vdW-DF3-opt2 predicts that hexagonal NaPRb2 (space group P6_3/mmc) (remark: doubtful: the gap is so narrow that the bands may be inverted) has a m_h* (harmonic average over directions) of 1.036 m_e.
rev-vdW-DF2 gives orthorhombic SSe3V2 (space group Pmn2_1) ((001) plane strained biaxially by +1.5%) a DOS spin polarization near E_F of 8.80 %, a largest on-site spin moment of 0.691 Bohr magnetons, an E(ε) − E(0) of 3.080 meV/atom and a half-trace of the in-plane stress tensor (compression negative) of 1.971 GPa.
vdW-DF3-opt1 gives tetragonal Co4Nb5W (space group P4/mmm) a DOS within ~0.2 eV of E_F of 1.105 states/eV per atom.
r2SCAN+D3(BJ)-ATM gives trigonal HfN2Zn (space group P3m1) a cell volume per atom of 12.0 Å³ per atom.
PET-MAD-S 1.6+D3(BJ) (machine-learned potential) predicts that cubic bismuth stannate (under uniaxial strain of -2% in the [110] direction) has an E(ε) − E(0) of 3.443 meV/atom and a uniaxial stress (+ tensile, − compressive) of -4.116 GPa.
DFT-r2SCAN gives tetragonal AgGaPdPt (space group P4mm) a Debye temperature Θ_D from the average sound velocity of 267.4 K.
r2SCAN+rVV10 predicts that Pb5S2I6 (space group C2/m) has a lattice parameter a of 14.44 Å, a lattice parameter b of 4.457 Å, a c lattice constant of 14.67 Å, a D_calc of 6.616 g cm⁻³, a mean nearest-neighbour (NN) spacing of 3.007 Å and a β angle of the conventional unit cell of 98.06 degrees. In the lab, it shows a = 14.338, b = 4.437, c = 14.552 Å (single crystal, single-crystal X-ray diffraction, on the paper's own axes) and a density of 6.743 g/cm³ (monoclinic, calculated from X-ray cell).
MS-B86bl predicts that DyCuPb (space group F-43m) has a DOS within ~0.2 eV of E_F of 2.583 states/eV per atom, an average Fermi velocity of 0.568 10⁵ m/s, a DOS spin polarization near E_F of -92.62 % and a largest on-site spin moment of 4.629 Bohr magnetons.
DFT-r2SCAN gives orthorhombic Ge3O4 (space group Pbam) ([100]–[010] shear strain: +3.38%) a mean nearest-neighbour (NN) spacing of 1.927 Å, a minimum first-shell distance around O of 1.891 Å and a distance from oxygen to the furthest atom in its first coordination sphere of 2.017 Å.
DFT-PBEsol gives rhombohedral CaO3P (space group R-3) an E_form of -2.20 eV/atom.
DFT-r2SCAN gives hexagonal Bi2CN2O2 (space group P6_3/mmc) a m_h* (harmonic average over directions) of 1.657 m_e, a Hill-averaged shear modulus G_H of 23.79 GPa, a Hill-averaged Young's modulus of 66.43 GPa, a C11 of 142.8 GPa and a C12 of 76.02 GPa.
PET-OMat-S (machine-learned potential) predicts that monoclinic Al2AsIn3N2P2 (space group Pm) (under uniaxial strain of +1% in the [001] direction) has a cell volume per atom of 20.1 Å³ per atom.
DFT-PBEsol gives tetragonal Mn2Si2Th (space group I4/mmm) (120° spiral magnetic order) a cell volume per atom of 16.0 Å³ per atom. Measurements on Mn2Si2Th (I4/mmm) find a volume of 16.97 Å³/atom (diffraction).
DFT-r2SCAN predicts that cubic Al2La6O (space group Fm-3m) has a cell volume per atom of 28.7 Å³ per atom.
rVV10 predicts that monoclinic BrCl3Ta (space group C2/m) has an E_form of -1.45 eV/atom.
DFT-HSE06 predicts that triclinic Ag2MgSSiTe3 (space group P1) (remark: doubtful) has a m_h* (harmonic average over directions) of 0.358 m_e.
mBEEF predicts that cubic Cu4LiZr (space group F-43m) has an E_form of -0.16 eV/atom.
rev-vdW-DF2 gives trigonal GeS2SnTe2 (space group P-3m1) a R(589 nm) of 49.51 %, a refractive index at 589 nm of 2.433, a k at 589 nm of 2.737, a refractive index at 193 nm of 1.098 and a k at 193 nm of 2.168.
HSE06+D3(BJ) predicts that C10H8BrN3O2 (space group P21/m) (-2% biaxial strain in the (001) plane) (remark: doubtful) has a m_h* (harmonic average over directions) of 4.303 m_e.
rVV10 predicts that orthorhombic C6H18AlCl3N2 (space group Pnma) (under uniaxial strain of +2% in the [100] direction) has a cell volume per atom of 9.8 Å³ per atom. As measured, unstrained C6H18AlCl3N2 (Pnma) has a volume of 10.38 Å³/atom (203 K, diffraction).
rVV10 predicts that C2H7N3S2 (space group P-1) has a cell volume per atom of 9.8 Å³ per atom.
r2SCAN+D3(BJ) predicts that Hf3Zr2SSe9 (space group P3m1) has a lattice parameter a of 3.747 Å, a c lattice constant of 30.78 Å, a D_calc of 6.480 g cm⁻³ and a mean nearest-neighbour (NN) spacing of 2.656 Å.
DFT-HSE06 predicts that trigonal As3In4N (space group P3m1) (under uniaxial strain of +2% in the [0001] direction) has a DOS within ~0.2 eV of E_F of 0.066 states/eV per atom, an E(ε) − E(0) of 3.347 meV/atom and a uniaxial stress (+ tensile, − compressive) of 2.124 GPa.
DFT-PBEsol predicts that Fe5Al2 (space group R-3m) has a cell volume per atom of 11.6 Å³ per atom.
PET-OMat-S (machine-learned potential) gives rhombohedral Mg2S5Se2Zn5 (space group R3m) a bulk modulus B of 60 GPa.
MACE-MPA-0 (machine-learned potential) predicts that trigonal Al2Mn3PdZr2 (space group P3m1) has a bulk modulus B of 80 GPa.
HSE06+D3(BJ) predicts that C28H20N2O4 (space group C2/c) (at 1.5 GPa) has a computed minimum direct energy gap of 1.825 eV.
SCAN predicts that monoclinic MoSb3W (space group Cm) (under an applied pressure of 1 GPa) has a DOS within ~0.2 eV of E_F of 0.392 states/eV per atom.
HSE12 predicts that tetragonal Pd6RhV (space group P4/mmm) (remark: doubtful: the cells may be in different spin or electronic states, so their differences needn't come from the stated change) has a largest on-site spin moment of 1.988 Bohr magnetons.
r2SCAN+D3(BJ) predicts that C4H6 (space group C2/m) (-2.25% biaxial strain in the (001) plane) has a D_calc of 1.058 g cm⁻³, a mean nearest-neighbour (NN) spacing of 1.115 Å, a minimum first-shell distance around H of 1.092 Å and a distance from hydrogen to the furthest atom in its first coordination sphere of 1.093 Å.
DFT-HSE06 gives tetragonal AlZn4Zr5 (space group P4/mmm) (remark: doubtful: it relaxed to a cell whose proportions differ from the given one's by over 8%) a DOS within ~0.2 eV of E_F of 0.387 states/eV per atom, a Hill-averaged shear modulus G_H of 44.23 GPa, a Hill-averaged Young's modulus of 117.1 GPa, a C11 of 138.8 GPa, a C12 of 91.70 GPa and a C13 of 100.9 GPa.
DFT-HSE06 predicts that tetragonal LuO4Sb (space group I4_1/amd) has a computed minimum direct energy gap of 4.193 eV and a median optical transition energy E_med of 10.78 eV.